First-principles data

rev-vdW-DF2 run on HgRh2Th2 [P4/mbm] finished: mass per unit volume = 12.87 g cm⁻³, E_compound − E_competing phases = -5 meV atom⁻¹, DOS at the Fermi level = 0.63 per eV per atom
r2SCAN run on MgSnO3 [R3c] finished: volume = 11 Å^3/atom
r²SCAN+U+rVV10 run on MoKCs2Br6 [Fm-3m] finished: mass per unit volume = 4.04 g cm⁻³, E_compound − E_competing phases = 15 meV atom⁻¹
r²SCAN+rVV10 run on SiTeS [P21/c], (100) face finished: IP = 5.8 eV
HSE06 run on ZnYAsO [P4/nmm] finished: net spin moment = 0.0 Bohr magnetons per atom
r²SCAN+rVV10 run on YSb3Se6 [P21/m], (10-2) face finished: surface energy γ = 0.3 J/m^2
r2SCAN run on GaCdSbS [Pmn21], (100) face finished: surface energy γ = 0.4 J/m^2
HSE06 run on antifluorite Mg2Ge (remark: without LO-TO splitting) finished: highest-frequency Γ mode without LO–TO splitting = 259 cm^-1
r²SCAN+U+rVV10 run on Cr2F5 [C2/c] finished: net spin moment = 0.0 Bohr magnetons per atom
an optimally tuned hybrid (PBE-based, with a spin-orbit correction) run on AlGaCu2S4 [I-4] finished: calculated Eg^dir − Eg (optimally tuned hybrid) = 0.00 eV
r²SCAN0 run on Ga4CaO7 [C2/c] finished: net spin moment = 0.0 Bohr magnetons per atom
r²SCAN+rVV10, at 300 K with vibrations run on rhombohedral GeSe finished: mean atomic volume at room temperature (r²SCAN, lattice vibrations included) = 23.21 Å^3/atom; vs measured: GeSe (Pnma): volume 22.91 Å³/atom (diffraction)
r2SCAN run on PdZn3 [I4/mmm] finished: width of the hyperbolic energy window = 0.00 eV, chroma C* = 4, L* colour parameter = 82, redness (a*) = -1, b* value = 4, lowest of the three principal plasma energies = 5.45 eV
DD-r²SCANH with spin-orbit coupling run on TeS2 [R-3m] finished: calculated band gap = 0.7 eV
r²SCAN's bands fitted to HSE06's (with spin-orbit coupling) run on LiGaO2 [Pna21] finished: Eg used (HSE06+SOC) = 5.12 eV
r²SCAN+U run on CrYGeO5 [Pbam], (010) face (remark: may be polar) finished: surface energy γ = 1.7 J/m^2
r²SCANh run on InCu2BSe4 [I-4] finished: calculated band gap = 1.7 eV
r²SCAN+rVV10 run on AlCd2CuSe2S2 [Cm] finished: ΔHf = -0.7 eV per atom
r2SCAN run on AgAcOS [P4/nmm] finished: bulk elastic modulus = 75 GPa
HSE06, on the structure from r²SCAN+rVV10 run on Bi2TeSe2 [Pnma] finished: ε∞ (HSE06) = 15.38
r2SCAN run on AgNa2KO2 [Pnnm] finished: volume = 18 Å^3/atom
r2SCAN run on TaGa11La6O28 [C2] finished: mass per unit volume = 6.13 g cm⁻³, E_compound − E_competing phases = 2 meV atom⁻¹, energy of cohesion = 5.84 eV per atom; vs measured: La3Ta0.5Ga5.5O14 (alloy, langasite type, P321): density 6.12 g/cm³ (single crystal, 298 K)
r²SCAN+rVV10 run on Be5Te3Se2 [I-4m2] finished: shear elastic modulus = 47 GPa, Young's modulus E = 115 GPa
r2SCAN run on SnLi2TeO6 [Pnn2], (112) face (remark: may be polar) finished: surface energy γ = 1.3 J/m^2